Calculated properties

Calculations on the (151) surface of La2Hg5Sn3 [Cmmm] with r2SCAN yield an E_vac − EF of 3.88 eV.
Calculations on Cs2 Mg3 Te4 [No. 72] with r²SCAN+rVV10 yield a mean atomic volume of 37.4 Å³/atom.
With r²SCAN+rVV10, we obtain for ordered Na0.5Li0.5NbTe2 [No. 58] a ρ of 6.28 g/cm3, a decomposition energy ΔEd (compound minus competing phases) of 26 meV atom⁻¹ and an E_coh per atom of 4.03 eV/atom.
With G₀W₀@r²SCAN, with spin-orbit coupling where it matters, averaged at 300 K, over all directions, we obtain for Be2 Mg1 Te3 [No. 36] (start: r²SCAN, carriers: holes) a ⟨mh*⟩ (G₀W₀) of 0.60 m0.
Calculations on Ca1 Pt3 [No. 221] with r2SCAN yield a ρ of 15.43 g/cm3, a decomposition energy ΔEd (compound minus competing phases) of 191 meV atom⁻¹, an E_coh per atom of 5.41 eV/atom and a N(EF) of 1.00 per eV per atom.
With r²SCAN with the RPA's correction, we obtain for a neutral vacant O site in Al1 Ga1 Mg1 O4 [No. 91] an oxygen vacancy energy E_vac with the random-phase approximation (RPA) correction of 5.97 eV.
With r2SCAN, we obtain for Al1 Zr3 [No. 223] a mean atomic volume of 21.3 Å³/atom. Measurements on Al1 Zr3 (Pm-3m) find a volume of 21.18 Å³/atom (diffraction).
Calculations on Cr1 O8 Si1 Te1 [No. 2] with r²SCAN+rVV10 yield a ρ of 3.71 g/cm3, a decomposition energy ΔEd (compound minus competing phases) of 60 meV atom⁻¹ and an E_coh per atom of 4.84 eV/atom.
With r²SCAN+U, we obtain for Mo3O8 [P21/m] a mean atomic volume of 13.9 Å³/atom.
Calculations on K3SbSe3 [P213] with HSE06 yield a calculated electronic band gap of 3.10 eV.
Calculations on Ge1 K2 S2 Te1 [No. 12] with r²SCAN+rVV10 yield a magnetic moment of 0.00 μB per atom.
Calculations on Ba4 Cu1 Si19 Zn3 [No. 161] with r2SCAN yield a ρ of 3.93 g/cm3, a decomposition energy ΔEd (compound minus competing phases) of 28 meV atom⁻¹, an E_coh per atom of 4.13 eV/atom and a N(EF) of 0.31 per eV per atom.
With r²SCAN+D4, we obtain for VO2F·H2O [No. 1] a mean atomic volume of 10.3 Å³/atom.
With r²SCAN+rVV10, against HSE06's band edges, we obtain for a S atom occupying a Cl lattice site in Cl6 Hf1 Te8 [No. 2] a deepest defect level measured from the nearest band edge of 0.62 eV, an acceptor ionization energy of 0.62 eV, a defect capture barrier Eb (classical) of 0.14 eV and an acceptor-related emission peak energy of 0.44 eV.
With r2SCAN, we obtain for the (010) surface plane of Bi1 Li1 O3 [No. 52] (remark: may be polar) a surface energy σ of 1.28 J/m2.
Calculations on Ni1 Sb1 Si4 Te1 Zr2 [No. 129] with r2SCAN yield a bulk elastic modulus of 59 GPa.
Calculations on Al2SbAs [P-4m2] with G₀W₀@r²SCAN (with r²SCAN's spin-orbit coupling added) yield a calculated smallest direct gap from G0W0 with spin-orbit coupling of 1.45 eV and a calculated energy difference between the lowest direct and fundamental quasiparticle gaps (G₀W₀ including spin–orbit coupling) of 0.00 eV.
Calculations on Hg1 Te1 [No. 180] with r²SCAN+rVV10 yield a ρ of 8.79 g/cm3, a decomposition energy ΔEd (compound minus competing phases) of 50 meV atom⁻¹, an E_coh per atom of 1.73 eV/atom and a N(EF) of 0.02 per eV per atom. In the lab, Hg1 Te1 (F-43m) shows a cohesive energy of 1.64 eV per atom. In the lab, Hg1 Te1 (zincblende, F-43m) shows a density of 8.12 g/cm³ (300 K).
Calculations on the (111) surface plane of Al2 Te3 [No. 9] with r²SCAN+rVV10 (remark: may be polar) yield a surface energy σ of 0.52 J/m2.
Calculations on Li13Zn11N12 [P1] with PBEsol yield a ρ of 4.77 g/cm3, a decomposition energy ΔEd (compound minus competing phases) of 11 meV atom⁻¹ and a N(EF) of 0.16 per eV per atom.
Calculations on LiSr2Mg2AlN4 [P21/c] (pH: 7) with a Pourbaix diagram (r²SCAN, with tabulated energies of ions and oxides) yield an energy above the Pourbaix hull at pH = 7 and E = 1.23 V of 3.60 eV/atom, a dissolved plus gaseous atom fraction on an O- and H-free basis (pH = 7, E = 1.23 V) of 90 % and a Pilling–Bedworth ratio for the O-containing solids formed at pH 7 and 1.23 V of 0.3.
With r2SCAN, we obtain for the (01-11) surface plane of Ag1 Cd1 F6 Y1 [No. 174] a surface energy σ of 0.71 J/m2.
Calculations on Bi1 K1 Se2 [No. 15] with r²SCAN+rVV10 yield a modulus of elasticity in shear of 11 GPa and a tensile modulus of 28 GPa.
Calculations on the (102) surface of NiIrGe2 [P21] (no spin) with r²SCAN+rVV10 yield an E_vac − EF of 4.82 eV.